Calculations on tetragonal Au$_5$Cu in P4/mmm, no. 123 with HSE06 yield a D(E) averaged from about 0.2 eV below to about 0.2 eV above E$_F$ of 0.248 states/eV per atom.

With mBEEF, we obtain for hexagonal YRh$_3$Ga$_2$ in P6/mmm, no. 191 (remark: doubtful) a D(E) averaged from about 0.2 eV below to about 0.2 eV above E$_F$ of 0.560 states/eV per atom.

With r2SCAN, we obtain for rhombohedral Ge$_2$Si$_2$C in R3m, no. 160 (+1.2% biaxial strain in the (0001) plane) a D(E) averaged from about 0.2 eV below to about 0.2 eV above E$_F$ of 0.097 states/eV per atom, an E$_{strain}$ of 3.225 meV per atom and a mean in-plane stress (negative in compression) of 2.497 GPa.

With HSE06, we obtain for CuMnAs in P4/nmm (-1% biaxial strain in the (001) plane) (remark: not the ground state; doubtful: it relaxed to a cell whose proportions differ from the given one's by over 8%) a D(E) averaged from about 0.2 eV below to about 0.2 eV above E$_F$ of 0.166 states/eV per atom, a spin polarisation near the Fermi level of -2.02 %, a highest spin moment of any atom of 4.536 μ_B, an E$_{strain}$ of 1.291 meV per atom and a mean in-plane stress (negative in compression) of -1.366 GPa. In experiments on CuMnAs (tetragonal Cu2Sb type, P4/nmm), the ordered moment is 3.6 μB (film, for Mn, 300 K, neutron diffraction).

Calculations on orthorhombic RuPtAl$_2$ in Pmmm, no. 47 with LDA yield a D(E) averaged from about 0.2 eV below to about 0.2 eV above E$_F$ of 0.217 states/eV per atom and an avg. Fermi velocity v$_F$ of 7.522 10⁵ m/s.

Calculations on tetragonal TaGe$_2$ (tantalum digermanide) in P4/nmm, no. 129 with PBEsol yield a D(E) averaged from about 0.2 eV below to about 0.2 eV above E$_F$ of 0.377 states/eV per atom, a polarization-averaged intraband plasma energy of 4.270 eV, an in-plane Drude plasma frequency of 4.911 eV, a c-axis Drude plasma frequency of 2.542 eV, an orientationally averaged ρλ figure of merit of 15.81 10⁻¹⁶ Ω m² and an ab-plane ρ × λ of 11.85 10⁻¹⁶ Ω m².

With HSE06, we obtain for cubic Ce$_3$AlN in Pm$\bar{3}$m, no. 221 a D(E) averaged from about 0.2 eV below to about 0.2 eV above E$_F$ of 0.350 states/eV per atom, a spin polarisation near the Fermi level of 1.91 % and a highest spin moment of any atom of 0.954 μ_B.

With GAM, we obtain for tetragonal TaRu$_5$Si$_4$ in P4/mmm, no. 123 (+1.5% biaxial strain in the (110) plane, other dimensions held) a D(E) averaged from about 0.2 eV below to about 0.2 eV above E$_F$ of 0.396 states/eV per atom and a mean in-plane stress (negative in compression) of 9.135 GPa.

With r2SCAN, we obtain for monoclinic CuCo$_3$Pt$_2$ in P2/m, no. 10 a D(E) averaged from about 0.2 eV below to about 0.2 eV above E$_F$ of 0.654 states/eV per atom, a spin polarisation near the Fermi level of -57.74 % and a highest spin moment of any atom of 2.119 μ_B.

With r2SCAN, we obtain for rhombohedral Cd$_2$Fe$_3$Si in R$\bar{3}$m, no. 166 (+2.4% biaxial strain in the (0001) plane) a D(E) averaged from about 0.2 eV below to about 0.2 eV above E$_F$ of 0.468 states/eV per atom, a spin polarisation near the Fermi level of -39.46 %, a highest spin moment of any atom of 2.694 μ_B and a mean in-plane stress (negative in compression) of 4.905 GPa.

With MS0, we obtain for tetragonal ZnPdAu$_6$ in I4/mmm, no. 139 (on the lattice of CdPdAu6) (remark: doubtful) a D(E) averaged from about 0.2 eV below to about 0.2 eV above E$_F$ of 0.331 states/eV per atom.

Calculations on tetragonal AgCu$_5$ in P4/mmm, no. 123 (at 5 GPa) with r2SCAN yield a D(E) averaged from about 0.2 eV below to about 0.2 eV above E$_F$ of 0.282 states/eV per atom.

With r2SCAN+D3(BJ), we obtain for tetragonal Rb$_2$WOCl$_5$ in I4mm, no. 107 (+1.5% uniaxial strain along [001], other dimensions held) a D(E) averaged from about 0.2 eV below to about 0.2 eV above E$_F$ of 0.424 states/eV per atom, an E$_{strain}$ of 0.445 meV per atom and a uniaxial stress (tension positive) of 0.365 GPa.

With SCAN, we obtain for tetragonal WMoRu$_2$ in P4/mmm, no. 123 a D(E) averaged from about 0.2 eV below to about 0.2 eV above E$_F$ of 0.931 states/eV per atom and an avg. Fermi velocity v$_F$ of 5.600 10⁵ m/s.

With vdW-DF-cx, we obtain for hexagonal NbRuZn in P6$_3$/mmc, no. 194 a D(E) averaged from about 0.2 eV below to about 0.2 eV above E$_F$ of 1.279 states/eV per atom.

Calculations on monoclinic Sc$_4$AsSb$_2$Bi in P2/m, no. 10 (-3.6% biaxial strain in the (001) plane, other dimensions held) with r2SCAN+rVV10+SOC yield a D(E) averaged from about 0.2 eV below to about 0.2 eV above E$_F$ of 0.162 states/eV per atom.